Formula & Space group & System & Theory & Result & lab value \\
\hline
HfO$_{8}$Ti$_{2}$V & Pm & - & r2SCAN meta-GGA & cell length a 4.616 angstrom; unit-cell parameter b 3.043 angstrom; c-axis lattice parameter 9.239 angstrom & - \\
Mn$_{3}$Sn & P6$_{3}$/mmc & - & GGA-PBEsol & cell length a 5.367 angstrom; c-axis lattice parameter 4.248 angstrom; density 8.884 g/cm³; average nearest-neighbor distance 2.494 angstrom; shortest interatomic contact 2.430 angstrom & - \\
Ru2Cl3Br3 & Amm2 & S substituting for Br (site 1 of 2), 8.33% S & rVV10 & cell length a 5.814 angstrom; unit-cell parameter b 10.76 angstrom; c-axis lattice parameter 6.240 angstrom; ⟨d⟩ from the doped site to its 2 NNs 2.227 angstrom; volumetric strain based on volume per atom -0.907 % & - \\
ordered GaAl$_{0.5}$In$_{0.5}$O$_{3}$ & R3 & - & GGA-PBEsol & cell length a 5.078 angstrom; c-axis lattice parameter 13.64 angstrom & - \\
ordered Ga$_{0.5}$Al$_{0.5}$N & P3m1 & (0001) biaxial strain, ε$_{∥}$ = -2% & GGA-PBEsol & cell length a 3.083 angstrom; c-axis lattice parameter 5.154 angstrom & - \\
ZrSeTe & P-3m1 & - & PBE+D3(BJ) & cell length a 3.800 angstrom; c-axis lattice parameter 12.60 angstrom; density 6.278 g/cm³; average nearest-neighbor distance 2.745 angstrom; mean layer spacing 6.298 angstrom & - \\
CuO$_{2}$Zn & P-4m2 & Mn substituting for Zn, 1 of 8 replaced & GGA-PBE & cell length a 3.196 angstrom; ⟨d⟩ from the doped site to its 4 NNs 1.735 angstrom & - \\
CuNaS$_{4}$Y$_{2}$ & Cmcm & - & GGA-PBEsol & cell length a 3.854 angstrom; unit-cell parameter b 12.88 angstrom; c-axis lattice parameter 13.47 angstrom & - \\
ordered W$_{0.5}$Mo$_{0.5}$Te$_{2}$ & P-6m2 & Fe substituting for Mo, 1 of 4 replaced & rev-vdW-DF2 & cell length a 3.542 angstrom; c-axis lattice parameter 14.01 angstrom; ⟨d⟩ from the doped site to its 6 NNs 2.658 angstrom; volumetric strain based on volume per atom -0.164 % & - \\
Ga3Te2Se & Cm & - & PBE+D3(BJ) & cell length a 16.91 angstrom; unit-cell parameter b 4.010 angstrom; c-axis lattice parameter 10.19 angstrom; density 5.377 g/cm³; average nearest-neighbor distance 2.521 angstrom; conventional unit-cell parameter β 103.8 ° & - \\
HgInPt & P4$_{2}$/mmc & - & GGA-PBEsol & cell length a 4.485 angstrom; c-axis lattice parameter 6.473 angstrom & - \\
KBi2 & Fd-3m & Ag substituting for Bi, 1 in 16 & r2SCAN meta-GGA & cell length a 9.423 angstrom; ⟨d⟩ from the doped site to its 6 NNs 3.182 angstrom; volumetric strain based on volume per atom -2.249 % & - \\
ordered AlSe$_{0.5}$S$_{0.5}$ & R3m & Fe substituting for Al (site 2 of 4), 6.25% Fe doping & PBE+D3(BJ) & cell length a 3.648 angstrom; c-axis lattice parameter 47.34 angstrom; ⟨d⟩ from the doped site to its 4 NNs 2.378 angstrom; volumetric strain based on volume per atom -0.739 % & - \\
AlCuNi & P3m1 & - & GGA-PBEsol & cell length a 2.651 angstrom; c-axis lattice parameter 5.969 angstrom & - \\
AlTi & P-6m2 & - & r2SCAN meta-GGA & cell length a 2.870 angstrom; c-axis lattice parameter 4.627 angstrom & - \\
AlN$_{6}$Sc$_{5}$ & C2/m & - & r2SCAN meta-GGA & cell length a 16.29 angstrom; unit-cell parameter b 3.139 angstrom; c-axis lattice parameter 5.451 angstrom & - \\
Rh3Si2 & P-3m1 & Fe substituting for Rh (12-fold site), 1 in 18 & r2SCAN meta-GGA & cell length a 3.965 angstrom; c-axis lattice parameter 5.037 angstrom; ⟨d⟩ from the doped site to its 12 NNs 2.635 angstrom; volumetric strain based on volume per atom -0.505 % & - \\
ordered Ge$_{0.125}$Si$_{0.875}$ & R3 & Al substituting for Si (site 1 of 3), biaxially strained by -1.5% in the (0001) plane ({111} in cubic notation), substituted fraction 1/28 & GGA-PBEsol & cell length a 9.270 angstrom; c-axis lattice parameter 5.794 angstrom; ⟨d⟩ from the doped site to its 4 NNs 2.469 angstrom; volumetric strain based on volume per atom -0.126 % & - \\
Cl$_{6}$Cs$_{2}$Ta & I4/mmm & - & GGA-PBE & cell length a 7.509 angstrom; c-axis lattice parameter 10.62 angstrom; density 3.657 g/cm³; average nearest-neighbor distance 2.721 angstrom; average distance d$_{avg}$ from Cs to the 12 nearest atoms 3.762 angstrom & a = 7.289, c = 10.16 Å (tetragonal, 4 K, powder XRD refinement) \\
Al$_{3}$As$_{2}$P & P3m1 & - & GGA-PBE & cell length a 3.999 angstrom; c-axis lattice parameter 19.59 angstrom & - \\
ordered InSb$_{0.5}$As$_{0.5}$ & P-4m2 & Ge substituting for As, 25% Ge doping, +2% biaxial strain in the (001) plane & GGA-PBE & cell length a 4.630 angstrom; c-axis lattice parameter 6.258 angstrom; ⟨d⟩ from the doped site to its 4 NNs 2.698 angstrom; volumetric strain based on volume per atom -0.112 % & - \\
ordered Al$_{1.5}$Ga$_{0.5}$O$_{3}$ & Cm & - & r2SCAN meta-GGA & cell length a 11.95 angstrom; unit-cell parameter b 2.947 angstrom; c-axis lattice parameter 5.664 angstrom & - \\
Al$_{2}$CaSi$_{2}$ & P-3m1 & - & GGA-PBEsol & cell length a 4.135 angstrom; c-axis lattice parameter 6.987 angstrom & a = 4.137, c = 7.131 Å (trigonal Al2CaSi2-type, 298 K, single crystal X-ray diffraction) \\
ordered In$_{0.5}$Ga$_{0.5}$Se & P-3m1 & (0001) biaxial strain, ε$_{∥}$ = -1.2% & PBE+D3(BJ) & cell length a 3.847 angstrom; c-axis lattice parameter 16.63 angstrom & - \\
scotlandite (O$_{3}$PbS) & - & Ga substituting for Pb, 1 of 6 replaced & GGA-PBEsol & cell length a 4.477 angstrom; unit-cell parameter b 5.345 angstrom; c-axis lattice parameter 6.308 angstrom; ⟨d⟩ from the doped site to its 9 NNs 2.714 angstrom; volumetric strain based on volume per atom -0.077 % & - \\
CoFe$_{7}$ & Im-3m & Pt substituting for Co, 1 of 4 replaced & GGA-PBE & cell length a 5.729 angstrom; ⟨d⟩ from the doped site to its 8 NNs 2.548 angstrom; volumetric strain based on volume per atom 2.184 % & - \\
Al$_{2}$N$_{5}$Sc$_{2}$Y & R3m & C substituting for N (site 2 of 5), 20% C doping & GGA-PBE & cell length a 3.145 angstrom; c-axis lattice parameter 39.09 angstrom; ⟨d⟩ from the doped site to its 6 NNs 2.382 angstrom; volumetric strain based on volume per atom 2.156 % & - \\
CaIn2 & P63/mmc & Sr substituting for Ca, 1 in 12 & GGA-PBE & cell length a 4.974 angstrom; c-axis lattice parameter 7.837 angstrom; ⟨d⟩ from the doped site to its 14 NNs 3.580 angstrom; volumetric strain based on volume per atom 0.851 % & - \\
AuCuSn$_{2}$ & R3 & - & GGA-PBE & cell length a 7.492 angstrom; c-axis lattice parameter 16.03 angstrom & - \\
half-Heusler LuNiSb & F-43m & - & GGA-PBEsol & cell length a 6.184 angstrom; density 9.983 g/cm³; average nearest-neighbor distance 2.678 angstrom; shortest interatomic contact 2.678 angstrom & a = 6.226 Å (295 K, powder X-ray diffraction) \\
ordered W$_{0.5}$Mo$_{0.5}$Se$_{2}$ & Cm & - & PBE+D3(BJ) & cell length a 12.83 angstrom; unit-cell parameter b 3.282 angstrom; c-axis lattice parameter 5.687 angstrom; density 8.355 g/cm³; average nearest-neighbor distance 2.529 angstrom; conventional unit-cell parameter β 98.51 ° & - \\
Bi3SbSe3Te3 & - & sheet & r2SCAN meta-GGA & cell length a 4.256 angstrom; unit-cell parameter b 7.379 angstrom; thickness d from the bottommost to the topmost atom 7.364 angstrom & - \\